Na1 P2 Sb1 Se6 in C2, #5 / r2SCAN+D3(BJ) / electron effective mass 0.69 m_0
Hf1 O6 Zr2 in I4/mmm, #139, at 6 GPa / r²SCAN / average volume per atom 10.6 Å³/atom
AuO2 in Fd-3m / GGA-PBE (remark: doubtful) / formation energy 0.40 eV per atom
Ag1 S2 Ti1 in R3m, #160, on the lattice of AgZrS2 / revPBE / calculated VBM–CBM gap 0.00 eV
Mg3 Mn1 Te4 in P-4m2, #115, +1.5% biaxial strain in the (001) plane / MACE-MPA-0 (machine-learned potential) / average volume per atom 34.4 Å³/atom
Mo1 Pt5 in Cm, #8, +2% biaxial strain in the (001) plane / MACE-MPA-0 (machine-learned potential) / strain-induced change in total energy 8.071 meV atom⁻¹ / mean in-plane normal stress in the tension-positive convention 3.756 GPa
Ge1 O8 Si2 Zr1 in C2/m, #12, at 6 GPa / MS2 / harmonic average of the effective mass of holes over crystal directions 1.477 m_0
Al1 Cl3, 2D sheet, -2% biaxial strain in its plane / r²SCAN / CBM depth below vacuum 1.82 eV
Cd1 Mg2 O4 Zn1 in P3m1, #156 / HSE06@PBE / calculated minimum direct band gap 2.129 eV
S1 Se1 Te6 Ti2 W2 in Pm, #6 / DFT-LDA / average volume per atom 23.7 Å³/atom
ordered Si0.5Ge0.5 in P3m1, #156 / HSE / calculated VBM–CBM gap 0.92 eV [observed: Si0.5Ge0.5 (alloy, amorphous): optical gap 1.43 eV (film, hydrogenated a-Si,Ge:H, about 50 at.% Ge, magnetron sputtered, Tauc plot)]
Au3 Cs1 S2 in P-3m1, #164 / PET-OMAD-S (machine-learned potential) / formation energy -0.45 eV per atom
Co4 P1 Sn1 in P-6m2, #187, at 4 GPa / MACE-MPA-0 (machine-learned potential) / average volume per atom 12.0 Å³/atom
Au3 Co3 Sn2 in R-3m, #166, on the lattice of Co3Cu3Sn2 / GGA-PBEsol / mean distance to the closest neighbouring atom 2.418 Å / mean bond length between the Au site and its 14 nearest neighbours 2.818 Å
Al3 Cu3 Ir2 in P-6m2, #187 / PET-OMAD-S (machine-learned potential) / formation energy -0.31 eV per atom
willemite-II Si3N4 in I-43d, #220 / PBE0 / calculated VBM–CBM gap 6.28 eV [observed: Si3N4 (amorphous): band gap 5.0 eV (stoichiometric)]
Bi2 Ca1 Mn1 in P4/nmm, #129 / GGA-PBE (remark: not the ground state) / average volume per atom 27.4 Å³/atom [observed: volume 28.05 Å³/atom (diffraction)]
Hf4ZrO10 in C2/m / GGA-PBEsol (remark: doubtful) / harmonic average of the effective mass of holes over crystal directions 0.707 m_0
Al1 O4 P1 in I-42m, #121 / r2SCAN+D3(BJ) / average volume per atom 11.7 Å³/atom [observed: Al1 O4 P1 (P3121): volume 12.89 Å³/atom (diffraction)]
Cl3 Cs1 Cu1 in C2221, #20 / SCAN / calculated VBM–CBM gap 0.41 eV [observed: Cl3 Cs1 Cu1 (perovskite): optical gap 2.2 eV (film, direct, UV-Vis Tauc plot)]
TaNb3As2N2 in Pmm2 / GGA-PBE / electronic density of states near the Fermi level (within about 0.2 eV) 0.197 states/eV per atom
Hf1 Re8 Ti2 Zr1 in P3m1, #156 / PET-OMat-S (machine-learned potential) / B_0 255 GPa
B3 Co4 in C2/c, #15, +3% biaxial strain in the (100) plane / PW91 / electronic density of states near the Fermi level (within about 0.4 eV) 0.962 states/eV per atom / spin polarization near E_F -18.97 % / maximum spin magnetic moment on a single atom 0.287 Bohr magnetons
Co1 Si1 in Fm-3m, #225 / rSCAN / electronic density of states near the Fermi level (within about 0.2 eV) 0.685 states/eV per atom / Fermi-surface average of v_F 4.711 10⁵ m/s